Calculated properties

Calculations on RbO4Cl (P42/nmc) with PBEsol (remark: without LO-TO splitting) yield a highest zone-center phonon of 1088 cm⁻¹.

Calculations on TaPd (Pm-3m) with vdW-DF3-opt1 yield a density of states within about 0.2 eV of the Fermi level of 1.272 states/eV per atom, a mean Fermi velocity of 4.023 10⁵ m/s and an energy relative to the P4/nmm structure of 348.1 meV/atom.

Calculations on Rb$_{3}$OsO$_{4}$ (I4/mmm, tetragonal) with PBEsol (remark: doubtful: the average over energy may be far from the value at the Fermi level itself, and can even change the other way) yield a density of states within about 0.2 eV of the Fermi level of 0.673 states/eV per atom.

Calculations on CrFe$_{5}$Ni (R3m, rhombohedral) with PBEsol (remark: doubtful) yield a magnetic moment of 0.72 μB per atom.

Calculations on elpasolite Cs$_{2}$LiLaI$_{6}$ with HSE06 yield a formation energy of -1.73 eV per atom.

With r²SCAN+D3(BJ), we obtain for C$_{12}$H$_{16}$CdN$_{2}$Se$_{8}$ (C2/m, monoclinic) a mean distance from the Se site to its first shell of neighbours of 1.610 Å.

With MACE-MPA-0 (machine-learned potential), we obtain for NiGaSi$_{2}$O$_{6}$ (R3, rhombohedral) (R3 site ordering, fraction of unlike pairs = 46%) (remark: doubtful: a label or description may not fit the structure that was computed) an energy relative to the R3 order with 100% unlike pairs of -153.5 meV/atom.

With r2SCAN, we obtain for VCu3 (P63/mmc) a density of states within about 0.2 eV of the Fermi level of 0.903 states/eV per atom and a largest spin moment on one atom of 2.220 μB.

With r2SCAN, we obtain for GeIrSi (Pnma, orthorhombic) a density of states within about 0.4 eV of the Fermi level of 0.344 states/eV per atom.

Calculations on Sc$_{5}$Ga$_{3}$N$_{8}$ (P2/m, monoclinic) with mBEEF yield a hole mass (harmonic mean over directions) of 0.554 m_e.

With PBEsol, we obtain for InSbSe$_{2}$ (P4/mmm, tetragonal) a lowest optical phonon at the zone centre (negative if imaginary) of 31.87 cm⁻¹.

With GFN1-xTB (tight binding), we obtain for Si$_{2}$CN$_{4}$ (Aea2, orthorhombic) ((010) plane strained biaxially by -1.5%) an energy relative to the unstrained cell of 3.564 meV/atom and a mean in-plane stress, positive in tension of -2.662 GPa.

With MACE-MPA-0 (machine-learned potential), we obtain for Mg5Hf3 (I4/mmm) a formation energy of 0.17 eV per atom.

With r2SCAN, we obtain for Lu$_{4}$Co$_{2}$NiZn (R$\bar{3}$m, rhombohedral) an elastic constant C33 of 167.0 GPa, an elastic constant C44 of 49.24 GPa, a Poisson's ratio (Hill average) of 0.291, a longitudinal speed of sound in a polycrystal of 3.888 km/s, a transverse speed of sound in a polycrystal of 2.110 km/s and an elastic Debye temperature of 268.0 K.

With PET-MAD-S 1.6 (machine-learned potential), we obtain for Ga$_{2}$ScB$_{2}$N$_{5}$ (R3m, rhombohedral) a formation energy of -0.69 eV per atom.

With PBEsol, we obtain for MgHg2ZnTe4 (R3m) (R3m order with 30% unlike pairs) a volume of 32.6 Å³ per atom.

Calculations on NaLiGe$_{2}$Cl$_{6}$ (R3, rhombohedral) with HSE06 yield a theoretical band gap of 4.08 eV.

With r2SCAN, we obtain for La$_{2}$Ir$_{4}$GeSi$_{3}$ (P$\bar{4}$m2, tetragonal) ((001) plane strained biaxially by -3.6%) a density of states within about 0.2 eV of the Fermi level of 0.548 states/eV per atom, an energy relative to the unstrained cell of 41.88 meV/atom and a mean in-plane stress, positive in tension of -10.59 GPa.

With PBEsol+DMFT, we obtain for K2PdO2 (Immm) a largest lasting moment of a d shell in the paramagnet of 0.024 μB and a largest instantaneous moment of a d shell of 0.830 μB.

With PBEsol, we obtain for Ca$_{8}$Pd$_{6}$CuAg (Fmm2, orthorhombic) a density of states within about 0.4 eV of the Fermi level of 0.375 states/eV per atom.

Calculations on wurtzite-stannite Ag$_{2}$HgSnSe$_{4}$ (uniaxial strain ∥ [010]: +1%) with PBEsol yield a volume of 27.4 Å³ per atom. As measured, unstrained Ag2HgSnSe4 (Pmn21) has a volume of 27.13 Å³/atom (diffraction).

Calculations on Pb2SiC (R3m) (at 1.5 GPa) with r²SCAN+rVV10 yield a density of states within about 0.2 eV of the Fermi level of 0.286 states/eV per atom.

With PBEsol, we obtain for InGa$_{3}$As$_{3}$Bi (R3m, rhombohedral) a volume of 26.1 Å³ per atom.

Calculations on Pt2Ni3In4 (P3m1) with MACE-MPA-0 (machine-learned potential) yield a formation energy of -0.25 eV per atom.